First-principles data

Ba₃GaSn₃ (C2/m, #12) | r2SCAN | Fermi-level DOS including spin-orbit effects 0.31 per eV per atom
RuRhZnGe (F-43m, #216) | r2SCAN | n(Ru 4d) per atom summed over filled states 7.7 | centre of gravity of the occupied Ru 4d states with respect to the Fermi energy -2.24 eV | n(Rh 4d) per atom summed over filled states 8.5 | centre of gravity of the occupied Rh 4d states with respect to the Fermi energy -2.79 eV | n(Zn 3d) per atom summed over filled states 10 | centre of gravity of the occupied Zn 3d states with respect to the Fermi energy -7.41 eV
Sr5ZrTi4O15 (R-3m) | HSE06 | calculated E_g 3.52 eV [observed: SrTi0.8Zr0.2O3 (alloy, Pm-3m): band gap 3.19 eV (nanostructure, UV-visible absorption onset)]
LiSbSiO₅ (C2/c, #15) | r2SCAN | effective electron mass at 3° to the a* axis 0.39 mₑ | electron effective mass along a direction 3° from [001] 0.45 mₑ | m_e* along b 0.63 mₑ